With HSE06 under pressure (with r2SCAN's cells and pressures), we obtain for hexagonal KLiTe in No. 194 a dE_g/d(ln V) (HSE06) of -3.95 eV and a dE_g/d ln V of the lowest direct gap (HSE06) of -3.95 eV.

Calculations on UNiSi in Pnma with r²SCAN yield a heat of formation of -0.54 eV/atom.

With GGA-PBE, we obtain for tetragonal U₂CN in No. 141 a theoretical E_gap of 0.00 eV.

Calculations on orthorhombic NbIrSi in No. 62 with GGA-PBE yield a mean atomic volume of 15.0 A^3/atom. Experimentally, NbIrSi (Pnma) has a volume of 14.76 Å³/atom (diffraction).

With r²SCAN, we obtain for rhombohedral PbPdF₆ in No. 166 a theoretical smallest direct band-gap energy Eg,dir of 2.25 eV.

Calculations on KCaBr3 in Pm-3m with derived from G0W0 with the Bethe-Salpeter equation (from r2SCAN) yield a theoretical distance of the optical gap E_opt from 5.2 eV of 0.83 eV.

With an optimally tuned hybrid (PBE-based), we obtain for tetragonal PbO in No. 129 a tuned SR EXX fraction of 17.0 % and a position variance ⟨r²⟩ − ⟨r⟩² of the tuning Wannier function of 3.41 Å².

Calculations on triclinic MnAlSb₂O₆ in No. 1 with r2SCAN+rVV10 yield a net magnetization of 0.00 μB/atom.